DFT results

When trigonal CGe₆Si₅ [#156] (-0.8% biaxial strain in the (11-20) plane) is calculated with SevenNet-0 (machine-learned potential), the V/N is 20.1 Å³/atom.
When trigonal CTi [#156] is calculated with DFT (LDA), the N(E) within ~0.2 eV of E_F is 0.525 states/eV per atom.
We ran SevenNet-l3i5 (machine-learned potential) on hexagonal Al₃N₈Nb₃ [#174] and found that its ΔE_f is -0.94 eV per atom.
We ran DFT-PBEsol on orthorhombic Co₂RuSi₆ [#71] (at 5 GPa) and found that its N(E) within ~0.2 eV of E_F is 0.428 states/eV per atom.
We ran PET-OMat-S (machine-learned potential) on orthorhombic MoSi₆W₂ [#21] (remark: without LO-TO splitting) and found that its highest phonon wavenumber at q = 0 (without LO–TO splitting) is 414 1/cm.
When trigonal Cd₂MnO₄Zn [#156] is calculated with DFT-PBE, the N(E) within ~0.2 eV of E_F is 0.085 states/eV per atom, the spin polarisation in the vicinity of the Fermi level is 57.93 % and the largest local magnetic moment (spin contribution) is 4.627 Bohr magnetons.
We ran DFT-PBEsol on HfV3Si4 [Pmm2] (+2% biaxial strain in the (100) plane) and found that its N(E) within ~0.2 eV of E_F is 0.654 states/eV per atom.
We ran r2SCAN+D4 on cubic In [#221] and found that its N(E) within ~0.2 eV of E_F is 0.515 states/eV per atom, its mean magnitude of the group velocity on the Fermi surface is 13.85 10⁵ m/s, its C11 is 89.82 GPa, its C12 is 14.29 GPa and its C44 is -5.57 GPa.
We ran DFT-PBEsol on tetragonal Ag₃In₂Sn [#123] (+2.25% uniaxial strain along [100], other dimensions held) and found that its σ_uniaxial (tensile > 0) is 2.004 GPa.
When CaPb2Zr3O9 [P4mm] (-0.5% biaxial strain in the (001) plane) is calculated with DFT-PBEsol, the cell parameter a is 4.068 Å, the lattice parameter c is 12.89 Å, the D_calc is 6.787 g/cm^3, the average nearest-neighbor distance is 2.112 Å, the shortest center-to-vertex distance in the Ca coordination polyhedron is 2.392 Å and the maximum first-shell bond length around calcium is 2.392 Å.
We ran DFT (LDA) on hexagonal Al₃N₈Ta₃ [#174] (remark: doubtful) and found that its m_h* (harmonic average over directions) is 1.389 m0.
We ran PW91 on tetragonal ordered Rb₀.₅Li₀.₅BaCl₃ [#123] (at 3 GPa) and found that its theoretical E_g^dir is 3.518 eV.
We ran DFT-PBEsol on rhombohedral KNbO₃ (+2% uniaxial strain along [11-20], other dimensions held) and found that its conduction-band effective mass is 0.62 m0.
We ran MACE-MPA-0 (machine-learned potential) on Ga2ScAlO6 [R3] and found that its lowest zone-centre optic mode frequency (negative when imaginary) is 157.8 1/cm.
When Janus SSeSn (at 1 GPa) is calculated with PBE+D3(BJ) (remark: doubtful), the direction-averaged optical dielectric constant is 11.01.
When reidite (O₄SiZr) (+1% biaxial strain in the (100) plane) is calculated with DFT (r2SCAN) (remark: doubtful), the conduction-band effective mass is 3.77 m0.
We ran HSEsol on monoclinic Br₄Cl₂LaSc [#6] (+1.5% uniaxial strain along [001]) and found that its theoretical band gap E_g is 3.57 eV.
We ran hybrid DFT (HSE06) on demicheleite-(Cl) (BiClS) (at 6 GPa) and found that its theoretical E_g^dir is 2.431 eV. When BiClS (Pnma) at ambient pressure is measured, the band gap is 1.89 eV (experimental value quoted from Springer Materials).
We ran DFT-PBE on Mg3Cd3Sn2O8 [Pmm2] and found that its D_calc is 6.115 g/cm^3, its average nearest-neighbor distance is 2.186 Å, its cell parameter a is 3.304 Å, its length of lattice vector b is 9.230 Å, its lattice parameter c is 6.907 Å and its average nearest-neighbor distance at the 6-coordinate Sn site is 2.409 Å.
We ran PET-OMAD-S (machine-learned potential) on hexagonal AlInO₃ [#194] (-1.5% biaxial strain in the (0001) plane) and found that its strain energy E_s is 5.506 meV per atom and its average in-plane stress (tensile positive) is -5.471 GPa.
When tetragonal ordered Hf₀.₅Zr₀.₅O₂ [#115] (+2.4% uniaxial strain along [001], other dimensions held) is calculated with SCAN, the theoretical band gap E_g is 4.93 eV.
We ran DFT-PBE on orthorhombic ordered Ta₁.₅Nb₀.₅O₅ [#25] (+1% biaxial strain in the (100) plane) and found that its cell parameter a is 3.850 Å, its length of lattice vector b is 7.495 Å, its lattice parameter c is 6.297 Å, its D_calc is 7.271 g/cm^3, its average nearest-neighbor distance is 1.943 Å and its shortest center-to-vertex distance in the Nb coordination polyhedron is 1.908 Å.
When trigonal ordered Ta₀.₅Nb₀.₅Co₂ [#164] is calculated with DFT-PBE, the cell parameter a is 4.774 Å and the lattice parameter c is 7.739 Å.
We ran PBE+U on Li2CoSi2O6 [C2/c] and found that its magnetic moment is 0.27 μB/atom.